| Formula | Symmetry | Theory | Volume per atom [Å³/atom] | experiment |
|---|---|---|---|---|
| Y$_{2}$CP | P1 | DFT (r2SCAN) | 19.0 | - |
| Rb$_{2}$NiPd$_{3}$F$_{12}$ | C2 | r2SCAN+U | 16.4 | - |
| K2AgNbS4 | Fddd | r2SCAN+rVV10 | 27.4 | volume = 27.62 Å³/atom (diffraction) |
| Sc$_{3}$Au$_{2}$In$_{2}$ | Cmmm | DFT (r2SCAN) | 21.0 | - |
| K$_{2}$CdSb$_{2}$ | C2/m | r2SCAN+rVV10 | 32.9 | - |
| Mg2PbBi2 | P-3m1 | r2SCAN+rVV10 | 30.7 | - |
| V$_{3}$W$_{3}$Mo$_{2}$ | Immm | DFT (r2SCAN) | 14.7 | - |
| Zr | P63/mmc | DFT (r2SCAN) | 23.5 | Zr (Im-3m): volume = 23.72 Å³/atom (diffraction) |
| Li$_{2}$BiNpSe$_{4}$ | P2/m | DFT (r2SCAN) | 24.6 | - |
| La$_{4}$ZnGaO | Cmcm | DFT (r2SCAN) | 27.2 | - |
| SrYPt$_{2}$ | Pmn2$_{1}$ | DFT (r2SCAN) | 24.2 | - |
| HoCdRhO$_{4}$ | Imma | DFT (r2SCAN) | 13.4 | - |
| CsKFe$_{2}$I$_{8}$ | C2/m | r2SCAN+U+rVV10 | 45.3 | - |
| KYb(SO$_{4}$)$_{2}$ | P-1 | DFT (r2SCAN) | 13.1 | - |
| Mg$_{2}$Pd$_{4}$Ag$_{3}$ | C2/m | DFT (r2SCAN) | 16.0 | - |
| BaY$_{2}$Rh$_{9}$ | R-3m | DFT (r2SCAN) | 17.7 | - |
| C$_{2}$H$_{12}$Fe$_{2}$N$_{2}$O$_{10}$P$_{2}$ | P2$_{1}$/c | r2SCAN+U+rVV10 | 8.4 | volume = 8.52 Å³/atom (293 K, diffraction) |
| PaSnN | P4/nmm | DFT (r2SCAN) | 20.3 | - |
| Ce5Ru3Al2 | R3 | DFT (r2SCAN) | 23.0 | - |
| Ta2CrRu | P4/mmm | DFT (r2SCAN) | 15.1 | - |
| LiMn5Cl12 | C2/m | r2SCAN+U+rVV10 | 22.3 | - |
| Ac$_{3}$Zn$_{2}$MnO$_{9}$ | P-3m1 | r2SCAN+U | 12.3 | - |
| Ba$_{2}$Mg$_{5}$Ag$_{3}$ | Ibam | DFT (r2SCAN) | 28.1 | - |
| CsNaAgF6 | C2 | DFT (r2SCAN) | 20.2 | - |